Computed values

## rock salt RbF
vdW-DF2 results
remark: without LO-TO splitting
highest zone-center phonon frequency: 159 cm-1
experiment: highest zone-centre phonon = 156 cm⁻¹ (far-infrared reflection)

## K2Zn(CN)4 (space group Fd-3m)
r2SCANh results
lattice constant a: 12.510 Å
experiment: a = 12.5 Å (spinel)

## ScCl3 (space group R-3)
DFT-PBEsol results
lattice constant a: 6.361 Å
lattice constant c: 18.898 Å
experiment: a = 6.38, c = 17.79 Å (hexagonal)

## BiTeI (space group No. 156)
revPBE results
remark: it relaxed far from the starting structure; the highest polar mode's
TO phonon at Γ: 142 cm⁻¹

## zircon-type EuVO4
r2SCAN+D3 results
lattice constant a: 7.223 Å
lattice constant c: 6.349 Å
experiment: a = 7.21, c = 6.36 Å (powder XRD)

## scheelite CaWO4
PBE0 results
remark: of the electrons alone, at long wavelengths
refractive index: 1.84
birefringence: 0.00932
experiment: refractive index = 1.92 (scheelite, at 589 nm, mean index), size of the birefringence = 0.017 (scheelite, at 589 nm)

## Fe2MnGa (space group No. 225)
BEEF-vdW results
spin moment of Fe: 2.10 μB
spin moment of Mn: 2.50 μB

## LBO (LiB3O5) (space group Pna21)
DFT-r2SCAN results
cohesive energy: 6.37 eV per atom

## β-KBiSe2
r2SCAN, corrected for spin-orbit coupling results
formation energy: -0.8 eV/atom

## PrScO3 (space group No. 62)
RPBE results
formation energy: -3.3 eV/atom

## rhombohedral Sb (space group R-3m)
DFT (LDA) results
isotropic shear modulus: 33.0 GPa
isotropic Young's modulus: 80.7 GPa
isotropic Poisson's ratio: 0.223
elastic constant C11: 111 GPa
elastic constant C12: 27.0 GPa
elastic constant C13: 30.0 GPa
experiment: shear modulus = 20.7 GPa (A7), Young's modulus = 78 GPa (rhombohedral), Poisson's ratio = 0.25 (α-As type), C11 = 101.3 GPa (single crystal, 295 K), C12 = 30.9 GPa (295 K, quoted from Pace et al.), C13 = 26.13 GPa (single crystal, 298 K)

## TaCl5 (space group No. 12)
DFT-PBE results
formation energy: -1.4 eV/atom
experiment: formation enthalpy = -858.98 kJ/mol (single crystal, 298.15 K, reaction calorimetry)

## D023 HfAl3 (space group I4/mmm)
DFT-PBEsol results
formation energy: -0.4 eV/atom
experiment: formation enthalpy = -148 kJ/mol (powder, 300 K, high-temperature direct drop calorimetry)

## Ba3ThSe7 (space group No. 44)
AM05 results
volume: 31 Å³/atom

## rock salt EuTe
DFT-r2SCAN results
bulk modulus: 37 GPa
experiment: bulk modulus = 40 GPa (high-pressure compression)

## ThO2 (space group No. 225)
LAK results
formation energy: -4.3 eV/atom
experiment: formation enthalpy = -293.2 kcal/mol (face-centered cubic, 298 K)

## ZnMn2O4 (space group No. 141)
vdW-DF2 results
remark: without LO-TO splitting
highest zone-center phonon frequency: 615 cm-1
experiment: highest zone-centre phonon = 679 cm⁻¹ (tetragonal spinel, ceramic, 300 K, micro-Raman scattering)

## hexagonal LaBr3
revPBE+D3 results
formation energy: -2.1 eV/atom
experiment: formation enthalpy = -907.3 kJ/mol (powder, 298.15 K, solution calorimetry in HCl)

## wulfenite (PbMoO4) (space group I41/a)
PBE+U results
highest phonon at Γ with LO-TO splitting: 864 cm⁻¹

## orthorhombic PtSi (space group Pnma)
r2SCAN0 results
lattice constant a: 5.600 Å
lattice constant b: 3.555 Å
lattice constant c: 5.932 Å
experiment: a = 5.61, b = 3.6, c = 5.95 Å (powder, X-ray diffraction, on the paper's own axes)

## TlBiS2 (space group R-3m)
rev-vdW-DF2 results
volume: 27 Å³/atom
experiment: volume = 26.59 Å³/atom (295 K, diffraction)

## gray As
PBE0 results
remark: it relaxed far from the starting structure
lattice constant a: 3.574 Å
lattice constant c: 16.694 Å
experiment: a = 3.76, c = 10.555 Å (arsenic structure, 299 K, X-ray diffraction)

## TiOCl (space group No. 59)
BLYP results
remark: it relaxed far from the starting structure
volume: 30 Å³/atom
experiment: volume = 17.14 Å³/atom (diffraction)

## Bi4O3(BO3)2 (space group No. 14)
B3LYP results
lattice constant a: 11.315 Å
lattice constant b: 6.785 Å
lattice constant c: 11.260 Å
cell angle β: 90.08 degrees

## pyrite-type PtSb2 (space group Pa-3), on the r2SCAN structure
DFT-HSE06 results
calculated band gap: 0.0 eV
experiment: band gap = 0.11 eV (single crystal, thermal gap, from intrinsic region 120-300 K, resistivity vs temperature)

## rutile FeF2 (space group P42/mnm)
r2SCAN+D4 results
remark: in its own antiferromagnetic order
net magnetic moment: 0.0 μB/atom
experiment: FeF2 (amorphous): saturation moment per atom = 1.3 μB (film, approximate; saturated at high field, below 21 K, magnetization)

## antifluorite Rb2S
PBE0 results
calculated band gap: 3.6 eV

## TmZn (space group Pm-3m)
DFT-HSE06 results
elastic constant C33: 102 GPa
elastic constant C44: 57.6 GPa
elastic constant C66: 57.6 GPa
experiment: C44 = 52.2 GPa (300 K)

## K2NiF4-type Sr2RuO4
rVV10 results
volume: 14 Å³/atom
experiment: volume = 13.63 Å³/atom (295 K, diffraction)

## SiI4 (space group No. 205)
HSE06+D3 results
formation energy: -0.4 eV/atom
experiment: formation enthalpy = -189.5 kJ/mol (298 K)

## Bi3O4Cl (space group No. 15), geometry optimized with r2SCAN
G₀W₀@r2SCAN results
calculated band gap: 4.0 eV
experiment: optical gap = 2.79 eV (powder, indirect)

## MnSn2 (space group No. 140)
DFT-PBEsol results
volume: 19 Å³/atom
experiment: volume = 19.94 Å³/atom (157 K, diffraction)